Simulation summary

In the lab, unstrained Co1 Sn2 (I4/mcm) shows a volume of 18.42 Å³/atom (diffraction).
Q: What does DFT (PBEsol) give for Co1 Sn2 (Fm-3m) (under biaxial strain of -1% in the (001) plane)?
A: The volume is 19 Å³ per atom.